Simulation summary

AgAlF₆Tl₂ [#225] by DD-RSH-CAM => calculated E_gap 6.96 eV
AsGa₂Sb [#156] by r²SCAN => cell parameter a 4.165 Å, unit cell dimension c 13.73 Å, theoretical density 5.410 g/cm3, average nearest-neighbor distance ⟨dNN⟩ 2.523 Å, shortest bond length from Ga to its first coordination sphere 2.461 Å, longest center-to-vertex distance in the Ga coordination polyhedron 2.666 Å
I₆LaNa₂Tl [#146], at 3 gigapascals by r2SCAN+D4 (remark: without LO-TO splitting) => ω_max(Γ) 190 1/cm
AlGaN₂ [#160], under uniaxial strain of -0.5% in the [112̄0] direction by PBEsol on HSE06 bands + SOC (remark: doubtful: the differences between the cells may be largely numerical noise or rounding) => mean mobility of electrons over crystal directions at room temperature 1427 cm²/(V s), electron mobility along the stress direction at room temperature 1460 cm²/(V s); vs experiment: Al0.5Ga0.5N (alloy, P63mc): electron mobility 33.6 cm²/(V s) (film, doped, 1.4e+18 carriers per cm³, 295 K, Hall mobility, van der Pauw Hall effect)